Calculated properties

Q: What does LDA give for tetragonal CeCu₂Ge₂ (I4/mmm)?
A: The max. atomic spin moment m_s is 0.543 Bohr magnetons.
In experiments on it, the ordered moment is 0.74 μB (ThCr2Si2 type, for Ce).

Task: estimate the GGA-PBE result for hexagonal EuAg₅ (P6/mmm) (-1% biaxial strain in the (0001) plane).
Answer: max. atomic spin moment m_s 6.605 Bohr magnetons, strain energy E_s 1.418 meV per atom and average of the two in-plane principal stresses (tension taken as positive) -1.080 GPa

Q: What does r²SCAN give for monoclinic Cr₂V₃O₉ (Cc)?
A: The max. atomic spin moment m_s is 3.640 Bohr magnetons.

Task: estimate the r²SCAN result for orthorhombic Li₂CoCl₄ (Cmmm).
Answer: max. atomic spin moment m_s 2.563 Bohr magnetons
Measurements on it find an ordered moment of 2.1 μB (for Co, 1.5 K, zero-field neutron powder diffraction).

Q: What does SCAN give for Cu2CoSnS4 (Fmm2) (+2% biaxial strain in the (001) plane, other dimensions held)?
A: The max. atomic spin moment m_s is 2.254 Bohr magnetons.

Task: estimate the r²SCAN result for TiHf2VO8 (Pmmm).
Answer: max. atomic spin moment m_s 1.014 Bohr magnetons

Task: estimate the r²SCAN result for trigonal Ge₂VSbS₅ (P3m1).
Answer: max. atomic spin moment m_s 1.944 Bohr magnetons

Q: What does LDA (VWN) give for YGdO3 (P3m1)?
A: The max. atomic spin moment m_s is 6.880 Bohr magnetons.